Simulation summary

| crystal | symmetry | case | functional | remark | result | expt. |
|---|---|---|---|---|---|---|
| monoclinic Zr4PtZn(100) slab | C2/m | slab thickness = 10.7 Å | DFT-LDA | - | average nearest-neighbor distance 2.758 Å; slab thickness d between the centres of the outermost atoms 8.822 Å; shortest interatomic distance 2.658 Å | - |
| monoclinic TiTaGe2Si2(100) slab | C2 | slab thickness = 6.4 Å | r²SCAN | - | average nearest-neighbor distance 2.576 Å; slab thickness d between the centres of the outermost atoms 4.527 Å; shortest interatomic distance 2.513 Å | - |
| ZB indium(III) phosphide(110) slab | - | slab thickness = 6.2 Å | GGA-PBE | - | ionization potential 5.2 eV | ionisation energy = 5.85 eV ((110) face, photoemission) |
| CuPt-ordered GaP0.5As0.5 | - | - | GGA-PBE | - | cell parameter a 3.976 Å; cell length c 19.49 Å | - |
| trigonal WSeTe | P-3m1 | - | PBE+rVV10L | doubtful: the gap is so narrow that the bands may be crossed or inverted | computed E_g^dir 0.801 eV | - |
| orthorhombic NbW(010) slab | Cmme | slab thickness = 4.6 Å | WC | - | electronic DOS in a window of about ±0.2 eV centered on the Fermi energy 1.204 states/eV per atom | - |
| InN | F-43m | (110) surface, 3.5 Å film | GGA-PBEsol | - | EA 4.4 eV | InN (P63mc): electron affinity = 5.8 eV (approximate) |
| tantalum mononitride (TaN) | - | (11-20) surface slab, thickness t ≈ 7 Å | r²SCAN | - | electronic DOS in a window of about ±0.2 eV centered on the Fermi energy 0.486 states/eV per atom | - |
| rock-salt barium selenide(001) slab | Fm-3m | slab thickness = 6.6 Å | SevenNet-l3i5 (machine-learned potential) | - | E_surf 0.2 J/m^2 | - |
| MgNi4S8 | R-3m | - | r²SCAN | doubtful | electronic DOS in a window of about ±0.4 eV centered on the Fermi energy 0.473 states/eV per atom | - |
| tetragonal ZrSnSe4 | I-4 | - | GGA-PBEsol | - | cell parameter a 5.755 Å; cell length c 10.92 Å; calculated density 4.830 g cm⁻³; average nearest-neighbor distance 2.537 Å; average bond length from Zr to its 4 closest atoms 2.534 Å | - |
| tetragonal Ga2InPAs2(100) slab | I-4m2 | slab thickness = 8.1 Å | PBE+D3(BJ) | - | EA 3.9 eV | - |
| tetragonal ordered Ge2.5Si0.5N4 | I-4 | neutral nitrogen interstitial, 28-atom simulation cell | r2SCAN+D3(BJ)-ATM | - | net spin magnetization integrated over the cell 1 μ_B; maximum atom-resolved spin moment 0.230 μ_B | - |
| monoclinic BiSb3Se2Te4 | Cm | freestanding sheet, number of layers: 1 | HSE | - | computed bandgap energy 1.1 eV | - |
| tetragonal CaGeN2(110) slab | I-42d | slab thickness = 7.7 Å | GGA-PBEsol | - | ionization potential 4.6 eV | - |
| tetragonal RuFe2Ni | P4/mmm | - | GGA-PBE | - | electronic DOS in a window of about ±0.2 eV centered on the Fermi energy 1.616 states/eV per atom; mean Fermi speed 1.885 10⁵ m/s; spin polarisation of the electronic states near the Fermi level -28.64 %; maximum atom-resolved spin moment 2.864 μ_B | - |